Fe2Co3Pt2Ni in I-4m2 by DFT-r2SCAN → cell volume per atom 12 Å³/atom
monoclinic C$_{18}$Br$_{2}$F$_{10}$N$_{2}$S$_{2}$ in P2$_{1}$/c, under 4 GPa pressure by rVV10 → cell volume per atom 12 Å³/atom [observed: C18Br2F10N2S2 (P21/c) at ambient pressure: volume = 14.10 Å³/atom (110 K, diffraction)]